## Li2TaNbO6 [R-3], (11-20) surface, 10.3 Å film
GGA-PBEsol results
conduction band minimum below the vacuum level: 3.9 eV

## AuLiGa [F-43m], (110) surface plane, 19.1 Å film
r²SCAN results
surface energy σ: 0.7 J m⁻²

## Mg3Sn [P63/mmc], (0001) surface, 7.7 Å film
r2SCAN+SOC results
remark: doubtful: it includes the strain energy of another functional's geometry
surface energy σ: 0.5 J m⁻²

## CeS [Fm-3m]
r²SCAN results
cell volume per atom: 23 Å3/atom
experiment: volume 24.11 Å³/atom (diffraction)

## BaBrI, 2D form
PBE+D3(BJ) results
remark: doubtful
IP: 7.0 eV

## BaSrTiSnO6 [Pmmm]
LAK results
hole effective mass (harmonic mean over directions): 1.105 m_0

## Ga2AlBAs4 [P3m1], (11-20) surface plane, 5.8 Å film
GGA-PBEsol results
surface energy σ: 0.6 J m⁻²

## Ca4Te3Se [Pm-3m]
PBEsol+D3(BJ) results
hole effective mass (harmonic mean over directions): 0.296 m_0
isotropic shear modulus μ (Hill approximation): 30.75 GPa
modulus of elasticity (Hill average): 76.28 GPa
maximum phonon frequency at Γ (simulation cell): 212.1 cm⁻¹
energy of mixing ΔE_mix (reference states: CaSe and CaTe, both in space group Fm-3m): 34.62 meV atom⁻¹
Voigt-Reuss-Hill Poisson ratio ν_VRH: 0.240

## Al2InP2As [Cm]
GGA-PBE results
cell length a: 21.05 Å
unit-cell parameter b: 4.042 Å
cell parameter along the c axis: 7.015 Å
β (conventional cell): 109.5 deg

## β-Ge3N4 [P63/m]
GGA-PBE results
theoretical widest band gap in the vicinity of the Fermi level: 1.747 eV
theoretical HOMO-LUMO gap: 1.747 eV

## 1T-TiTe2 [P-3m1], sheet, 1 layer
r²SCAN results
theoretical bandgap: 0.0 eV
experiment: bulk TiTe2 (P-3m1): band gap 0 eV (metallic, no gap)

## CoCuGeSi [Pmn21], (010) surface plane, 16.9 Å film
WC results
remark: doubtful: it includes the strain energy of another functional's geometry
surface energy σ: 1.8 J m⁻²

## Ba2YScSe5 [Cmc21]
r²SCAN results
hole effective mass (harmonic mean over directions): 0.504 m_0

## zinc iodide (ZnI2) [P42/nmc], 2D form, 1 layer
HSE06@PBE results
theoretical minimum direct band gap: 3.914 eV
experiment: bulk ZnI2 (I41/acd): band gap 4.75 eV

## Hf2Ti2C3N [R-3m]
GGA-PBE results
cell length a: 3.178 Å
cell parameter along the c axis: 30.80 Å

## Mg2Cd2ZnHg3Te8 [Cm]
PET-MAD-S 1.6 (machine-learned potential) results
heat of formation: -0.6 eV/atom

## PdAu4 [C2/m]
GGA-PBEsol results
density of electronic states g(E) within roughly 0.2 eV on either side of the Fermi level: 0.328 states/eV per atom

## trigonal Te [P3121], (10-11) surface, 5.3 Å film
HSE results
electron work function: 5.4 eV
experiment: Te (hexagonal, P3121): work function 4.95 eV

## TaSiAs [P4/nmm], (100) surface, 3.5 Å film
rVV10 results
electron work function: 4.9 eV

## KLaHf2O6 [I-42m]
GGA-PBE results
hole effective mass (harmonic mean over directions): 1.276 m_0

## wurtzite CdS [P63mc], As substituting for S, under -0.8% of biaxial strain in the (0001) plane, 5.56% As
GGA-PBE results
net μ_spin per cell: 1 μB
largest atomic spin magnetic moment: 0.225 μB

## half-Heusler NiMnSb, (110) surface plane, 10.4 Å film
GGA-PBEsol results
density of electronic states g(E) within roughly 0.2 eV on either side of the Fermi level: 0.370 states/eV per atom
largest atomic spin magnetic moment: 3.802 μB

## orthorhombic germanium selenide
GGA-PBE results
theoretical minimum direct band gap: 0.899 eV
experiment: smallest direct gap 1.15 eV (single crystal, room-temperature absorption)

## BiSb3Te6 [Pm], sheet, 2 layers
PBE+D3(BJ) results
cleavage energy: 0.5 J m⁻²

## YScInN3 [Imm2], indium-site gallium (Ga(In)), 1 in 5
PET-OMat-S (machine-learned potential) results
energy of substitution: -0.2 eV

## ZrO2 [Pnma], (010) surface, 8.0 Å film
HSE results
conduction band minimum below the vacuum level: 2.4 eV
experiment: ZrO2 (phase not stated): electron affinity 2.4 eV

## lithium hydride (LiH) [Fm-3m], (110) surface plane, 7.0 Å film
GGA-PBEsol results
IP: 4.1 eV

## CaLaAlO4 [I4mm], aluminum-site zinc (Zn(Al)), 1 in 5
DFT-LDA results
net μ_spin per cell: 1 μB
largest atomic spin magnetic moment: 0.125 μB

## SnGe [F-43m], (110) surface plane, 11.0 Å film, hydrogen-capped
rev-vdW-DF2 results
theoretical bandgap: 0.2 eV

## Ga4TeSeS2 [Cm], sheet, 1 layer
DFT-LDA results
remark: doubtful
conduction band minimum below the vacuum level: 4.5 eV

## Al2O3 [R-3], (11-20) surface, 9.6 Å film
HSE06@PBE results
IP: 8.7 eV

## AuGa, thin (001)-oriented layer, about 13 Å thick
GGA-PBE results
theoretical bandgap: 0.0 eV